With DFT-LDA, we obtain for HfCdMg2 (P4/mmm) (on the lattice of TiCdMg2) a density of states within about 0.2 eV of the Fermi energy of 0.655 states/eV per atom and an average band velocity magnitude at EF of 4.424 10⁵ m/s.

Calculations on RbCu₄Bi₃ (P4/mmm) with r2SCAN meta-GGA (remark: doubtful) yield a density of states within about 0.2 eV of the Fermi energy of 0.261 states/eV per atom.

With DFT-LDA, we obtain for Ti₃Sn (Pm-3m) (-0.8% isotropic strain within the (001) plane) (remark: doubtful: the average over energy may be far from the value at the Fermi level itself, and can even change the other way) a density of states within about 0.2 eV of the Fermi energy of 1.435 states/eV per atom.

Calculations on NiPt (Amm2) (-0.5% uniaxial strain along [001]) with DFT (PBEsol) yield a density of states within about 0.2 eV of the Fermi energy of 1.654 states/eV per atom, a spin polarization near EF of -62.28 %, a largest atomic spin magnetic moment of 0.787 Bohr magnetons, an E(ε) − E(0) of 0.211 meV/atom and an applied uniaxial stress (σ > 0 for tension) of -1.137 GPa. When unstrained Ni0.5Pt0.5 (alloy, Fm-3m) is measured, the ordered moment is 0.28 μB (for Ni, magnetic diffuse neutron scattering).

With DFT (PBEsol), we obtain for MoAl₂ (I4/mmm) (fixed CoAl₂ cell) a density of states within about 0.2 eV of the Fermi energy of 0.807 states/eV per atom and an average band velocity magnitude at EF of 3.322 10⁵ m/s.

With DFT (PBEsol), we obtain for La6FeCoSn2 (I4mm) (-2% uniaxial strain along [100]) a density of states within about 0.2 eV of the Fermi energy of 0.672 states/eV per atom, an E(ε) − E(0) of 3.113 meV/atom and an applied uniaxial stress (σ > 0 for tension) of -1.738 GPa.

Calculations on Nb₅IrGa₂ (I4/mmm) with DFT (PBEsol) yield a density of states within about 0.2 eV of the Fermi energy of 0.971 states/eV per atom.

Calculations on Rb₂TiBr₅ (P4/mmm) with DFT (PBEsol) yield a density of states within about 0.2 eV of the Fermi energy of 0.386 states/eV per atom, a spin polarization near EF of 100 % and a largest atomic spin magnetic moment of 0.743 Bohr magnetons.

Calculations on Co5NiGe4 (Pm) with r2SCAN meta-GGA yield a density of states within about 0.2 eV of the Fermi energy of 0.572 states/eV per atom, a spin polarization near EF of -28.42 % and a largest atomic spin magnetic moment of 1.430 Bohr magnetons.

With r2SCAN+D3(BJ)-ATM, we obtain for Sc3Hf2N4 (R-3m) (+0.5% uniaxial strain along [0001]) a density of states within about 0.2 eV of the Fermi energy of 0.314 states/eV per atom, an E(ε) − E(0) of 0.324 meV/atom and an applied uniaxial stress (σ > 0 for tension) of 1.522 GPa.

Calculations on Ti₃TaC₂N₂ (R-3m) (+2.25% isotropic strain within the (10-10) plane) with r2SCAN meta-GGA yield a density of states within about 0.2 eV of the Fermi energy of 0.351 states/eV per atom.

With DFT (PBEsol), we obtain for hcp Au a density of states within about 0.2 eV of the Fermi energy of 0.297 states/eV per atom and an average band velocity magnitude at EF of 12.91 10⁵ m/s.

With optPBE-vdW, we obtain for Ca₂CoPdZn (Imm2) a density of states within about 0.2 eV of the Fermi energy of 0.611 states/eV per atom and a largest atomic spin magnetic moment of 0.002 Bohr magnetons.

With HSE03, we obtain for V₆PdPt (Pm-3) a density of states within about 0.2 eV of the Fermi energy of 1.055 states/eV per atom.

With DFT (PBEsol), we obtain for Pb5Ge2Sn3 (Imm2) (+2% biaxial strain in the (010) plane, other dimensions held) a density of states within about 0.2 eV of the Fermi energy of 0.240 states/eV per atom, an E(ε) − E(0) of 6.727 meV/atom and a ⟨σ∥⟩ (tension positive) of 1.544 GPa.

With HISS, we obtain for VRh8 (I4/mmm) (at 9 GPa) (remark: doubtful: the average over energy may be far from the value at the Fermi level itself, and can even change the other way) a density of states within about 0.2 eV of the Fermi energy of 0.609 states/eV per atom.

Calculations on Hf3S4SeTe (P3m1) with HSE06+D3(BJ) yield a density of states within about 0.2 eV of the Fermi energy of 0.155 states/eV per atom.

Calculations on BaCa2Hg4 (Immm) with r2SCAN+SOC yield a density of states within about 0.2 eV of the Fermi energy of 0.647 states/eV per atom.

With DFT-LDA, we obtain for HfZr₃Sb₂P₂ (P3m1) (-1.5% isotropic strain within the (10-10) plane) a density of states within about 0.2 eV of the Fermi energy of 0.247 states/eV per atom.

With mBEEF, we obtain for ZrIr₂Co (P4/mmm) a density of states within about 0.2 eV of the Fermi energy of 0.719 states/eV per atom and an average band velocity magnitude at EF of 4.490 10⁵ m/s.

Calculations on Pt6InSb (P4/mmm) (on the lattice of Ni6InSb) with SCAN+rVV10 yield a density of states within about 0.2 eV of the Fermi energy of 0.265 states/eV per atom.

With r2SCAN meta-GGA, we obtain for VNi3Se4 (P-42m) (-1% biaxial strain in the (001) plane) a density of states within about 0.2 eV of the Fermi energy of 1.019 states/eV per atom, an E(ε) − E(0) of 0.898 meV/atom and a ⟨σ∥⟩ (tension positive) of -0.813 GPa.

With HSE12s, we obtain for Rh₇Li (Fm-3m) a density of states within about 0.2 eV of the Fermi energy of 0.594 states/eV per atom, a shear modulus (VRH average) of 148.3 GPa, a Hill Young's modulus EH of 372.6 GPa, a stiffness matrix element C11 of 401.8 GPa, a stiffness matrix element C12 of 181.5 GPa and a stiffness matrix element C44 of 180.9 GPa.

Calculations on BaCu₂GaS₄ (I-42m) with vdW-DF3-opt1 yield a density of states within about 0.2 eV of the Fermi energy of 0.448 states/eV per atom.

Calculations on Ti₂Ni₄ZnAl (P-3m1) (fixed Hf₂Ni₄ZnAl cell) with r2SCAN meta-GGA yield a density of states within about 0.2 eV of the Fermi energy of 0.787 states/eV per atom, a shear modulus (VRH average) of 39.11 GPa, a Hill Young's modulus EH of 105.3 GPa, a stiffness matrix element C11 of 185.4 GPa, a stiffness matrix element C12 of 100.1 GPa and a stiffness matrix element C13 of 74.02 GPa.

With MS2, we obtain for rock-salt GeC (Fm-3m) a density of states within about 0.2 eV of the Fermi energy of 0.405 states/eV per atom and an average band velocity magnitude at EF of 7.150 10⁵ m/s.

Calculations on Ti₄TaC₅ (I4/m) (fixed Zr₄TaC₅ cell) with r2SCAN meta-GGA yield a density of states within about 0.2 eV of the Fermi energy of 0.245 states/eV per atom, a shear modulus (VRH average) of 111.2 GPa, a Hill Young's modulus EH of 249.4 GPa, a stiffness matrix element C11 of 229.2 GPa, a stiffness matrix element C12 of 29.14 GPa and a stiffness matrix element C13 of 67.97 GPa.

Calculations on TaRu₂In (Fm-3m) (+2.25% [110]/[001] shear strain) with r2SCAN meta-GGA (remark: doubtful: the average over energy may be far from the value at the Fermi level itself, and can even change the other way) yield a density of states within about 0.2 eV of the Fermi energy of 0.119 states/eV per atom.

With HSEsol, we obtain for Pt2Ni3 (I4/mmm) (on the lattice of Pt2Ag3) a density of states within about 0.2 eV of the Fermi energy of 0.445 states/eV per atom, a spin polarization near EF of -42.62 % and a largest atomic spin magnetic moment of 1.355 Bohr magnetons.

With GFN1-xTB (tight binding), we obtain for C₂GeSi (R3m) (at p = 8 GPa) a density of states within about 0.2 eV of the Fermi energy of 0.329 states/eV per atom.

With rVV10, we obtain for TiSnTaS₆ (R3) (-0.8% isotropic strain within the (0001) plane) a density of states within about 0.2 eV of the Fermi energy of 0.222 states/eV per atom, an E(ε) − E(0) of 1.290 meV/atom and a ⟨σ∥⟩ (tension positive) of -1.183 GPa.

With DFT (PBEsol), we obtain for CdSe (Fm-3m) (+5.4% [110]/[001] shear strain) a density of states within about 0.2 eV of the Fermi energy of 0.277 states/eV per atom, an average band velocity magnitude at EF of 4.252 10⁵ m/s, an E(ε) − E(0) of 5.015 meV/atom and a shearing stress of 1.402 GPa.